Relaxed structures from a DFT study of Er on Sb's site in Sb2S3 (Pnma)

They can include metastable forms and reference structures, such as a clean host or a free molecule. Learned potentials proposed many of the starting structures, and made any amorphous part.

A periodic cell (ErS36Sb23), relaxed in r2SCAN+rVV10:
60
Lattice="0 0 -11.2231 0 -11.4668 0 -11.522 0 0" pbc="T T T"
Er -0.008 -10.577 -10.966
Sb -9.669 -7.014 -10.586
Sb -1.853 -7.017 -10.567
Sb -5.755 -6.903 -10.392
S -1.807 -1.361 -10.234
S -9.756 -1.345 -10.236
S -5.782 -1.449 -10.142
S -9.615 -9.238 -9.477
S -5.762 -9.174 -9.452
S -1.903 -9.24 -9.47
Sb -0.014 -2.542 -8.912
S -11.516 -6.277 -8.776
Sb -7.685 -2.472 -8.832
Sb -3.873 -2.476 -8.818
S -3.833 -6.258 -8.728
S -7.684 -6.241 -8.737
S -0.012 -0.521 -7.392
S -7.738 -0.432 -7.401
S -3.812 -0.433 -7.401
Sb -11.505 -8.225 -7.166
Sb -7.667 -8.222 -7.198
Sb -3.832 -8.242 -7.179
S -5.773 -3.309 -6.829
S -9.602 -3.397 -6.62
S -1.925 -3.396 -6.628
S -5.741 -7.178 -5.889
S -9.59 -7.138 -5.91
S -1.899 -7.141 -5.914
Sb -5.778 -1.1 -5.662
Sb -9.623 -1.123 -5.612
Sb -1.931 -1.129 -5.61
Sb -11.514 -4.517 -4.926
Sb -7.698 -4.542 -4.847
Sb -3.815 -4.548 -4.841
S -0.014 -10.067 -4.547
S -7.706 -10.039 -4.545
S -3.836 -10.036 -4.545
S -0.006 -2.262 -3.901
S -7.645 -2.248 -3.933
S -3.888 -2.249 -3.94
Sb -5.777 -8.961 -3.289
Sb -9.633 -9.015 -3.198
Sb -1.911 -9.014 -3.205
S -9.57 -5.17 -3.156
S -1.941 -5.171 -3.158
S -5.755 -5.174 -3.113
S -5.762 -10.993 -1.778
S -9.623 -11.027 -1.708
S -1.909 -11.025 -1.707
Sb -9.578 -3.154 -1.591
Sb -5.745 -3.172 -1.561
Sb -1.913 -3.157 -1.585
S -7.694 -8.088 -1.034
S -3.833 -8.087 -1.025
S -11.52 -8.126 -0.945
S -11.502 -4.294 -0.385
S -7.679 -4.262 -0.326
S -3.805 -4.263 -0.324
Sb -7.693 -10.335 -0.033
Sb -3.846 -10.34 -0.037

A periodic cell (ErS36Sb23, charge +2), relaxed in r2SCAN+rVV10:
60
Lattice="0 0 -11.2231 0 -11.4668 0 -11.522 0 0" pbc="T T T"
Sb -3.814 -10.196 -11.044
Er -11.42 -10.817 -10.586
Sb -5.783 -6.926 -10.531
Sb -1.947 -6.96 -10.429
Sb -9.616 -6.976 -10.265
S -9.692 -1.495 -10.275
S -1.784 -1.422 -10.307
S -5.771 -1.466 -10.204
S -5.739 -9.151 -9.409
S -9.618 -9.254 -9.33
S -1.926 -9.22 -9.345
Sb -0.01 -2.634 -8.928
Sb -7.635 -2.53 -8.862
Sb -3.863 -2.493 -8.855
S -7.794 -6.286 -8.705
S -3.789 -6.248 -8.719
S -11.514 -6.275 -8.604
S -11.513 -0.524 -7.548
S -7.715 -0.458 -7.459
S -3.807 -0.429 -7.473
Sb -3.959 -8.315 -7.284
Sb -11.43 -8.32 -7.141
Sb -7.7 -8.309 -7.04
S -5.73 -3.311 -6.86
S -9.596 -3.394 -6.688
S -1.909 -3.396 -6.715
S -5.781 -7.121 -5.968
S -1.932 -7.206 -5.94
S -9.591 -7.198 -5.826
Sb -9.578 -1.133 -5.69
Sb -5.763 -1.098 -5.707
Sb -1.928 -1.141 -5.698
Sb -11.483 -4.489 -4.959
Sb -7.678 -4.527 -4.872
Sb -3.818 -4.513 -4.875
S -3.882 -10.063 -4.578
S -7.75 -9.996 -4.481
S -0.092 -10.038 -4.534
S -11.516 -2.246 -3.952
S -7.649 -2.212 -4
S -3.857 -2.205 -4.007
Sb -2.011 -8.62 -3.77
Sb -5.805 -8.948 -3.255
S -9.553 -5.175 -3.208
S -1.936 -5.16 -3.209
S -5.739 -5.147 -3.162
Sb -9.732 -9.027 -3.085
S -5.713 -10.958 -1.748
S -9.606 -11.072 -1.634
Sb -9.58 -3.183 -1.62
Sb -1.886 -3.187 -1.6
Sb -5.734 -3.174 -1.548
S -1.534 -10.355 -1.425
S -0.396 -8.658 -1.052
S -7.67 -8.085 -0.96
S -3.869 -7.956 -0.874
S -11.495 -4.367 -0.44
S -7.663 -4.303 -0.364
S -3.789 -4.302 -0.345
Sb -7.645 -10.406 -0.098

A periodic cell (ErS36Sb23, charge -2), relaxed in r2SCAN+rVV10:
60
Lattice="0 0 -11.2231 0 -11.4668 0 -11.522 0 0" pbc="T T T"
Er -0.009 -10.619 -11.021
Sb -9.694 -6.977 -10.615
Sb -1.828 -6.976 -10.595
Sb -5.748 -6.856 -10.391
S -5.761 -1.23 -10.374
S -9.81 -1.179 -10.331
S -1.746 -1.188 -10.276
S -9.617 -9.211 -9.52
S -1.901 -9.214 -9.514
S -5.763 -9.14 -9.482
Sb -7.252 -2.754 -9.086
Sb -11.52 -2.441 -9.115
Sb -4.296 -2.744 -9.021
S -11.513 -6.275 -8.779
S -3.825 -6.258 -8.724
S -7.686 -6.232 -8.74
S -7.566 -0.683 -7.332
S -3.993 -0.683 -7.328
S -11.502 -0.546 -7.315
Sb -11.504 -8.255 -7.202
Sb -3.83 -8.268 -7.203
Sb -7.661 -8.236 -7.219
S -9.564 -3.553 -6.496
S -1.932 -3.547 -6.533
S -5.768 -3.564 -6.253
S -1.889 -7.151 -5.956
S -9.595 -7.139 -5.951
S -5.733 -7.16 -5.931
Sb -1.958 -1.264 -5.659
Sb -9.574 -1.242 -5.672
Sb -5.782 -1.182 -5.558
Sb -0.003 -4.564 -4.798
Sb -7.706 -4.616 -4.721
Sb -3.824 -4.611 -4.728
S -7.711 -9.97 -4.584
S -3.839 -9.982 -4.589
S -0.018 -10.023 -4.57
S -0.005 -2.283 -3.834
S -7.739 -2.368 -3.682
S -3.768 -2.347 -3.721
Sb -9.638 -8.931 -3.264
Sb -5.778 -8.895 -3.33
Sb -1.918 -8.941 -3.271
S -5.735 -5.265 -2.972
S -1.866 -5.214 -2.95
S -9.653 -5.214 -2.947
S -1.925 -10.955 -1.781
S -9.609 -10.946 -1.784
S -5.761 -10.923 -1.84
Sb -9.625 -3.115 -1.563
Sb -5.739 -3.143 -1.647
Sb -1.89 -3.135 -1.523
S -7.686 -8.012 -1.071
S -3.834 -8.016 -1.06
S -0.003 -8.08 -0.963
S -7.633 -4.206 -0.274
S -3.847 -4.225 -0.252
S -11.514 -4.247 -0.19
Sb -7.707 -10.277 -0.089
Sb -3.826 -10.283 -0.091

A periodic cell (ErS36Sb23, charge -1, atomic moments summing to 0.5 μB), relaxed in r2SCAN+rVV10:
60
Lattice="0 0 -11.2231 0 -11.4668 0 -11.522 0 0" pbc="T T T"
Er -0.051 -10.526 -11.017
Sb -9.689 -6.979 -10.582
Sb -1.856 -7.002 -10.571
Sb -5.76 -6.88 -10.384
S -10.028 -1.213 -10.43
S -5.738 -1.388 -10.186
S -1.924 -1.379 -10.174
S -9.639 -9.228 -9.499
S -5.779 -9.158 -9.461
S -1.922 -9.231 -9.475
Sb -0.004 -2.535 -9.014
Sb -7.522 -2.632 -8.917
Sb -3.884 -2.488 -8.913
S -0.005 -6.287 -8.765
S -3.842 -6.257 -8.713
S -7.701 -6.247 -8.728
S -11.501 -0.562 -7.369
S -7.6 -0.594 -7.367
S -3.844 -0.515 -7.344
Sb -11.513 -8.258 -7.176
Sb -3.842 -8.255 -7.182
Sb -7.674 -8.238 -7.2
S -9.552 -3.482 -6.587
S -1.919 -3.466 -6.581
S -5.68 -3.468 -6.504
S -9.601 -7.152 -5.927
S -5.751 -7.168 -5.899
S -1.898 -7.163 -5.923
Sb -9.545 -1.203 -5.652
Sb -5.733 -1.174 -5.584
Sb -1.868 -1.204 -5.607
Sb -11.484 -4.573 -4.842
Sb -7.675 -4.563 -4.803
Sb -3.821 -4.564 -4.826
S -7.71 -10.013 -4.56
S -3.849 -10.017 -4.554
S -0.019 -10.057 -4.55
S -11.493 -2.283 -3.891
S -7.662 -2.294 -3.826
S -3.78 -2.32 -3.769
Sb -5.783 -8.932 -3.302
Sb -9.632 -8.954 -3.247
Sb -1.92 -9.003 -3.223
S -9.588 -5.189 -3.069
S -1.851 -5.227 -3.065
S -5.741 -5.212 -3.047
S -9.635 -10.955 -1.753
S -5.784 -10.967 -1.794
S -1.947 -11.018 -1.722
Sb -5.726 -3.167 -1.588
Sb -1.894 -3.197 -1.611
Sb -9.612 -3.134 -1.532
S -7.702 -8.057 -1.037
S -3.85 -8.06 -1.03
S -0.015 -8.063 -0.966
S -11.472 -4.302 -0.26
S -7.674 -4.217 -0.285
S -3.794 -4.249 -0.296
Sb -3.896 -10.319 -0.053
Sb -7.747 -10.313 -0.048

A periodic cell (ErS36Sb23), relaxed in r2SCAN+rVV10:
60
Lattice="0 0 -11.2231 0 -11.4668 0 -11.522 0 0" pbc="T T T"
Sb -5.759 -6.938 -10.493
Sb -9.661 -6.895 -10.294
Sb -1.847 -6.89 -10.295
S -9.599 -1.402 -10.206
S -5.783 -1.436 -10.174
S -1.97 -1.399 -10.21
S -5.764 -9.238 -9.591
S -9.658 -9.175 -9.323
S -1.869 -9.173 -9.326
Sb -0.021 -2.43 -8.956
Sb -7.707 -2.536 -8.912
Sb -3.847 -2.533 -8.916
S -7.632 -6.261 -8.672
S -3.893 -6.26 -8.678
S -0.001 -6.276 -8.61
S -7.693 -0.519 -7.384
S -3.852 -0.519 -7.384
S -0.01 -0.392 -7.379
Er 0.001 -8.677 -7.265
Sb -7.623 -8.275 -7.118
Sb -3.893 -8.269 -7.121
S -9.624 -3.403 -6.644
S -5.764 -3.428 -6.637
S -1.901 -3.4 -6.643
S -9.548 -7.329 -5.94
S -1.958 -7.325 -5.946
S -5.753 -7.13 -5.809
Sb -5.776 -1.165 -5.65
Sb -9.581 -1.166 -5.597
Sb -1.965 -1.164 -5.603
Sb -11.515 -4.557 -4.908
Sb -7.677 -4.55 -4.888
Sb -3.828 -4.551 -4.88
S -0.006 -9.971 -4.706
S -7.668 -10.051 -4.514
S -3.891 -10.04 -4.512
S -7.69 -2.277 -3.897
S -3.841 -2.277 -3.894
S -0.004 -2.299 -3.89
Sb -9.598 -8.881 -3.366
Sb -1.957 -8.879 -3.373
Sb -5.788 -8.879 -3.258
S -9.602 -5.202 -3.138
S -5.755 -5.174 -3.133
S -1.909 -5.201 -3.137
S -5.771 -10.966 -1.761
S -9.653 -10.939 -1.848
S -1.882 -10.936 -1.844
Sb -9.585 -3.201 -1.595
Sb -5.748 -3.193 -1.56
Sb -1.91 -3.195 -1.596
S -7.731 -8.034 -1.026
S -3.803 -8.031 -1.037
S -0.003 -7.988 -0.959
S -11.506 -4.265 -0.306
S -7.661 -4.308 -0.325
S -3.824 -4.302 -0.323
Sb -7.668 -10.291 -0.068
Sb -3.868 -10.286 -0.068
Sb -0.007 -10.294 -0.136

A periodic cell (ErS36Sb23, charge +2), relaxed in r2SCAN+rVV10 with forces of up to 0.16 eV/Å left:
60
Lattice="0 0 -11.2231 0 -11.4668 0 -11.522 0 0" pbc="T T T"
Sb -5.778 -6.883 -10.459
Sb -9.478 -7.058 -10.415
Sb -1.945 -6.963 -10.335
S -9.589 -1.395 -10.21
S -5.79 -1.419 -10.183
S -1.959 -1.379 -10.216
S -5.705 -9.205 -9.535
S -1.882 -9.246 -9.37
S -9.674 -9.245 -9.331
Sb -7.7 -2.511 -8.883
Sb -3.843 -2.468 -8.88
Sb -0.02 -2.399 -8.946
S -7.618 -6.326 -8.698
S -3.911 -6.264 -8.739
S -0.609 -6.381 -7.999
Sb -3.884 -8.363 -7.365
S -7.693 -0.503 -7.36
S -3.858 -0.459 -7.356
Er -11.422 -8.952 -7.254
S -0.002 -0.373 -7.349
Sb -7.594 -8.405 -7.138
S -9.622 -3.387 -6.633
S -5.758 -3.402 -6.629
S -1.903 -3.335 -6.63
S -1.668 -7.125 -6.383
S -9.525 -7.419 -5.991
S -5.708 -7.188 -5.935
Sb -5.787 -1.138 -5.633
Sb -9.564 -1.183 -5.536
Sb -1.974 -1.143 -5.533
Sb -11.507 -4.519 -4.874
Sb -7.69 -4.529 -4.895
Sb -3.841 -4.5 -4.881
S -7.613 -10.04 -4.588
S -0.017 -9.937 -4.635
S -3.81 -9.852 -4.541
S -7.693 -2.272 -3.882
S -3.837 -2.253 -3.861
S -0.008 -2.271 -3.855
Sb -9.586 -8.806 -3.521
Sb -5.75 -8.735 -3.491
S -5.755 -5.16 -3.155
Sb -1.9 -8.826 -3.064
S -9.606 -5.212 -3.14
S -1.907 -5.223 -3.143
S -9.571 -10.937 -1.899
S -1.896 -10.965 -1.837
S -5.796 -10.81 -1.796
Sb -1.896 -3.26 -1.547
Sb -9.606 -3.236 -1.55
Sb -5.755 -3.216 -1.523
S -11.51 -8.073 -1.037
S -3.718 -8.025 -0.971
S -7.829 -7.956 -0.864
S -7.672 -4.34 -0.289
S -3.831 -4.335 -0.293
Sb -11.486 -10.376 -0.172
Sb -7.71 -10.393 -0.171
S -11.501 -4.323 -0.243
Sb -3.919 -10.318 -0.004

A periodic cell (ErS36Sb23, charge -2), relaxed in r2SCAN+rVV10 with forces of up to 0.12 eV/Å left:
60
Lattice="0 0 -11.2231 0 -11.4668 0 -11.522 0 0" pbc="T T T"
Sb -7.66 -10.505 -11.164
Sb -3.892 -10.308 -11.178
Sb -5.852 -7.001 -10.472
S -5.922 -1.352 -10.397
Sb -9.662 -6.953 -10.292
S -9.561 -1.435 -10.335
S -1.91 -1.399 -10.29
Sb -1.899 -6.876 -10.182
S -5.759 -9.267 -9.489
Sb -3.41 -3.185 -9.436
Sb -0.484 -3.242 -9.4
S -9.68 -9.208 -9.268
S -1.889 -9.183 -9.25
Sb -7.71 -2.54 -9.237
S -7.662 -6.289 -8.635
S -3.895 -6.295 -8.603
S 0 -6.327 -8.557
S -7.682 -0.494 -7.468
S -3.856 -0.478 -7.43
S -0.017 -0.191 -7.39
Er 0.001 -8.783 -7.147
Sb -7.628 -8.281 -7.033
Sb -3.895 -8.319 -7.004
S -5.752 -3.411 -6.569
S -9.652 -3.344 -6.629
S -1.885 -3.295 -6.563
S -1.942 -7.361 -5.878
S -9.565 -7.341 -5.892
S -5.762 -7.102 -5.771
Sb -5.731 -1.064 -5.843
Sb -9.625 -1.048 -5.78
Sb -1.985 -0.95 -5.809
Sb -11.477 -4.464 -4.953
Sb -7.688 -4.455 -4.874
Sb -3.885 -4.466 -4.933
S 0 -9.913 -4.525
S -7.674 -9.994 -4.427
S -3.92 -9.96 -4.417
S -11.516 -2.262 -3.818
S -3.824 -2.257 -3.798
S -7.702 -2.243 -3.795
Sb -9.596 -8.82 -3.227
Sb -1.975 -8.831 -3.246
S -1.907 -5.182 -3.181
Sb -5.83 -8.812 -3.145
S -9.613 -5.171 -3.118
S -5.756 -5.127 -3.129
Sb -1.911 -3.069 -1.936
S -9.638 -10.917 -1.769
S -1.907 -10.91 -1.764
S -5.769 -10.922 -1.714
Sb -9.549 -3.101 -1.624
Sb -5.827 -3.051 -1.643
S -7.728 -8.081 -0.902
S -3.82 -8.046 -0.936
S -0.001 -8.023 -0.9
S -3.807 -4.303 -0.462
S -7.659 -4.303 -0.36
S -0.013 -4.343 -0.429
Sb 0 -10.32 -0.022

A periodic cell (ErS36Sb23, charge +1, atomic moments summing to 0.7 μB), relaxed in r2SCAN+rVV10:
60
Lattice="0 0 -11.2231 0 -11.4668 0 -11.522 0 0" pbc="T T T"
Sb -5.796 -6.959 -10.472
Sb -9.687 -6.928 -10.279
Sb -1.888 -6.941 -10.256
S -9.58 -1.391 -10.214
S -5.762 -1.432 -10.184
S -1.95 -1.39 -10.221
S -5.774 -9.247 -9.56
S -9.668 -9.2 -9.326
S -1.891 -9.22 -9.324
Sb -7.692 -2.518 -8.908
Sb -3.827 -2.519 -8.919
Sb -0.001 -2.398 -8.946
S -7.669 -6.279 -8.67
S -3.883 -6.285 -8.662
S -0.025 -6.316 -8.591
S -7.674 -0.503 -7.387
S -3.83 -0.509 -7.386
S -11.514 -0.361 -7.377
Er -0.02 -8.766 -7.256
Sb -7.646 -8.314 -7.101
Sb -3.893 -8.319 -7.099
S -9.607 -3.386 -6.658
S -1.876 -3.384 -6.652
S -5.746 -3.415 -6.646
S -9.594 -7.342 -5.966
S -1.95 -7.35 -5.958
S -5.768 -7.125 -5.847
Sb -5.758 -1.152 -5.661
Sb -9.558 -1.168 -5.585
Sb -1.957 -1.167 -5.585
Sb -11.495 -4.549 -4.918
Sb -7.657 -4.534 -4.902
Sb -3.802 -4.539 -4.894
S -0.002 -9.979 -4.676
S -7.669 -10.031 -4.524
S -3.898 -10.029 -4.507
S -11.503 -2.296 -3.886
S -7.67 -2.268 -3.898
S -3.818 -2.27 -3.897
Sb -9.604 -8.861 -3.382
Sb -1.952 -8.868 -3.357
Sb -5.782 -8.873 -3.262
S -9.58 -5.201 -3.155
S -5.731 -5.164 -3.158
S -1.885 -5.202 -3.154
S -9.643 -10.914 -1.846
S -5.796 -10.946 -1.758
S -1.902 -10.926 -1.846
Sb -9.565 -3.215 -1.603
Sb -5.721 -3.203 -1.559
Sb -1.879 -3.211 -1.599
S -7.752 -8.013 -0.983
S -3.806 -8.026 -1.008
S -0.026 -7.987 -0.969
S -11.478 -4.281 -0.309
S -7.633 -4.317 -0.334
S -3.792 -4.314 -0.331
Sb -0.028 -10.307 -0.145
Sb -7.703 -10.302 -0.044
Sb -3.904 -10.306 -0.044

A periodic cell (ErS72Sb47), relaxed in r2SCAN+rVV10:
120
Lattice="0 11.4668 -11.2231 0 -11.4668 -11.2231 -11.522 0 -11.2231" pbc="T T T"
S -11.513 -0.54 -29.834
Sb -11.515 3.186 -29.668
Sb -9.591 -1.164 -28.055
Sb -11.519 -4.558 -27.331
S -11.515 1.441 -27.041
S -7.67 1.422 -27.022
S -7.641 -2.289 -26.354
S -11.519 -2.299 -26.32
Sb -9.588 2.517 -25.753
S -9.577 -5.218 -25.577
S -9.556 6.246 -25.6
S -9.608 0.491 -24.25
S -5.765 0.475 -24.243
Sb -9.584 -3.184 -24.03
Sb -5.745 -3.214 -24.02
S -11.511 3.428 -23.48
S -7.676 3.408 -23.494
S -11.512 -8.158 -23.391
S -11.516 7.141 -22.863
S -11.517 -4.311 -22.819
S -7.678 -4.315 -22.783
S -7.705 7.187 -22.766
Sb -11.51 1.145 -22.516
Sb -3.811 1.088 -22.525
Sb -7.666 1.169 -22.474
Er -11.515 -10.648 -22.197
Sb -9.678 -7.051 -21.825
Sb -9.574 4.534 -21.729
Sb -5.705 4.546 -21.649
S -9.618 -1.468 -21.454
S -1.777 -1.373 -21.492
S -9.758 10.105 -21.506
S -5.779 -1.491 -21.378
S -9.618 -9.272 -20.716
S -1.892 2.19 -20.72
S -9.587 2.283 -20.727
S -5.77 2.264 -20.717
Sb -11.519 -2.568 -20.191
Sb -7.702 -2.581 -20.159
Sb -11.514 8.938 -20.182
S -11.516 -6.306 -20.014
S -7.674 -6.29 -19.967
S -3.839 -6.252 -19.953
Sb -3.901 -2.519 -20.005
S -11.511 5.208 -19.982
S -7.659 5.213 -19.954
S -3.83 5.174 -19.966
Sb -7.591 8.94 -19.988
S -11.516 -0.546 -18.655
S -7.724 -0.54 -18.656
S -3.787 -0.454 -18.631
S -7.725 11.014 -18.63
Sb -7.652 -8.274 -18.437
Sb -11.508 3.211 -18.445
Sb -7.683 3.186 -18.433
Sb -3.848 3.189 -18.434
S -5.68 -3.377 -18.032
S -5.836 8.101 -18.048
S -9.613 -3.47 -17.862
S -1.914 -3.435 -17.835
S -9.591 8.033 -17.831
S -9.591 -7.184 -17.184
S -1.897 -7.184 -17.16
S -9.601 4.284 -17.16
S -1.921 4.284 -17.181
S -5.73 -7.21 -17.144
S -5.772 4.255 -17.143
Sb -9.609 -1.181 -16.893
Sb -5.777 -1.165 -16.904
Sb -5.727 10.314 -16.908
Sb -1.912 -1.164 -16.838
Sb -11.51 -4.541 -16.214
Sb -3.804 -4.57 -16.089
Sb -7.719 6.896 -16.074
Sb -7.694 -4.621 -16.033
Sb -3.803 6.843 -16.024
S -3.816 -10.062 -15.799
S -11.512 1.36 -15.796
S -7.69 1.404 -15.799
S -3.835 1.42 -15.795
S -7.629 -2.302 -15.182
S -3.884 9.163 -15.183
S -11.517 -2.323 -15.131
S -3.868 -2.289 -15.136
Sb -5.741 -8.964 -14.535
Sb -1.891 -9.034 -14.486
Sb -9.614 2.437 -14.487
Sb -5.766 2.501 -14.536
Sb -1.919 2.518 -14.528
S -1.935 -5.215 -14.359
S -1.956 6.239 -14.371
S -5.757 -5.228 -14.328
S -5.754 6.233 -14.323
S -1.894 -11.035 -12.965
S -9.612 0.436 -12.967
S -5.743 0.476 -13.017
S -1.897 0.493 -13.024
Sb -9.591 -3.181 -12.827
Sb -5.765 -3.213 -12.791
Sb -1.925 -3.187 -12.812
Sb -1.921 8.281 -12.83
S -3.818 -8.109 -12.265
S -7.687 3.36 -12.261
S -3.827 3.408 -12.267
S -3.835 -4.317 -11.561
S -3.806 7.191 -11.539
Sb -7.696 1.084 -11.305
Sb -3.835 1.17 -11.245
Sb -1.821 -7.052 -10.601
Sb -1.926 4.537 -10.505
Sb -5.792 4.548 -10.424
S -5.728 -1.494 -10.153
S -1.89 -1.461 -10.235
S -5.734 2.268 -9.491
S -1.916 2.284 -9.505
Sb -3.8 -2.577 -8.938
S -3.786 -0.537 -7.431
Sb -3.816 3.188 -7.208
S -1.903 -3.471 -6.636
Sb -1.891 -1.183 -5.666

A periodic cell (ErS72Sb47, charge +2), relaxed in r2SCAN+rVV10:
120
Lattice="0 11.4668 -11.2231 0 -11.4668 -11.2231 -11.522 0 -11.2231" pbc="T T T"
Sb -9.604 -1.152 -28.086
S -7.673 1.458 -26.981
S -7.707 -2.259 -26.369
Sb -9.617 2.571 -25.695
S -9.64 -5.206 -25.584
S -9.569 6.23 -25.572
S -9.599 0.51 -24.22
S -5.738 0.528 -24.188
Sb -9.642 -3.198 -24.004
Sb -5.809 -3.192 -23.982
S -11.521 3.44 -23.46
S -7.673 3.44 -23.418
S -7.747 -4.325 -22.759
S -7.688 7.146 -22.76
Sb -7.635 1.134 -22.51
Sb -11.499 1.178 -22.473
Sb -3.812 1.249 -22.249
Er -11.455 -10.859 -21.805
Sb -5.756 4.55 -21.666
Sb -9.564 4.559 -21.656
S -1.801 -1.437 -21.47
Sb -9.706 -7.021 -21.442
S -9.669 -1.452 -21.441
S -5.845 -1.466 -21.379
S -9.69 9.948 -21.439
S -9.62 2.299 -20.663
S -5.774 2.268 -20.664
S -9.655 -9.31 -20.562
S -1.943 2.193 -20.555
Sb -7.751 -2.551 -20.147
S -3.845 -6.229 -19.971
Sb -3.958 -2.514 -19.981
Sb -7.619 8.905 -19.988
S -7.84 -6.309 -19.944
S -7.693 5.19 -19.889
S -3.806 5.169 -19.898
S -0.006 -0.517 -18.71
S -7.778 -0.515 -18.63
S -3.861 -0.426 -18.645
S -7.696 10.997 -18.64
Sb -11.444 3.152 -18.521
Sb -7.733 -8.346 -18.322
Sb -3.885 3.147 -18.303
Sb -0.029 3.144 -18.25
Sb -7.711 3.184 -18.331
S -5.731 -3.358 -18
S -5.821 8.069 -17.955
S -1.953 -3.389 -17.906
S -9.616 8.064 -17.876
S -9.651 -3.461 -17.823
S -5.809 -7.182 -17.237
S -1.914 -7.211 -17.212
S -9.639 4.268 -17.128
S -5.791 4.3 -17.099
S -1.971 4.274 -17.059
S -9.625 -7.208 -17.046
Sb -9.626 -1.177 -16.871
Sb -5.824 -1.137 -16.884
Sb -1.972 -1.145 -16.866
Sb -5.763 10.303 -16.885
Sb -3.861 -4.538 -16.086
Sb -0.014 -4.53 -16.091
Sb -7.721 6.909 -16.067
Sb -7.739 -4.588 -16.034
Sb -3.849 6.88 -16.012
S -3.855 -10.081 -15.795
S -3.888 1.434 -15.753
S -7.779 1.435 -15.714
S -0.031 1.452 -15.721
S -7.655 -2.283 -15.151
S -3.868 -2.242 -15.172
Sb -1.981 -8.598 -15.075
S -0.028 -2.251 -15.143
S -3.916 9.179 -15.12
Sb -5.748 -8.954 -14.505
Sb -5.853 2.515 -14.482
Sb -1.972 2.559 -14.503
S -1.954 -5.173 -14.374
S -5.747 -5.211 -14.346
Sb -9.746 2.403 -14.331
S -1.992 6.244 -14.329
S -5.826 6.263 -14.308
S -5.762 0.455 -12.995
S -1.957 0.524 -12.971
Sb -9.617 -3.213 -12.81
Sb -1.939 -3.179 -12.756
S -9.624 0.36 -12.849
Sb -1.957 8.269 -12.799
Sb -5.769 -3.223 -12.747
S -1.554 -10.419 -12.648
S -0.417 -8.721 -12.283
S -7.702 3.341 -12.169
S -3.902 3.429 -12.19
S -3.86 -7.992 -12.084
S -0.036 -4.344 -11.573
S -0.028 7.12 -11.616
S -3.826 -4.349 -11.535
S -3.879 7.186 -11.528
Sb -7.693 1.022 -11.322
Sb -3.817 1.138 -11.232
Sb -5.815 4.494 -10.552
Sb -1.926 4.572 -10.481
Sb -1.994 -7.007 -10.397
S -5.735 -1.52 -10.158
S -1.925 -1.467 -10.218
S -1.941 2.306 -9.483
S -5.763 2.321 -9.372
Sb -3.824 -2.582 -8.908
Sb -0.025 -2.557 -8.939
Sb -0.034 8.837 -8.87
S -0.031 5.218 -8.707
S -0.033 -6.3 -8.57
S -3.812 -0.538 -7.415
S -0.032 -0.543 -7.404
Sb -3.989 3.14 -7.427
S -1.933 -3.481 -6.593
Sb -1.933 -1.19 -5.65
Sb -0.035 -4.541 -4.917
S -0.074 1.403 -4.551
S -0.02 -2.321 -3.847
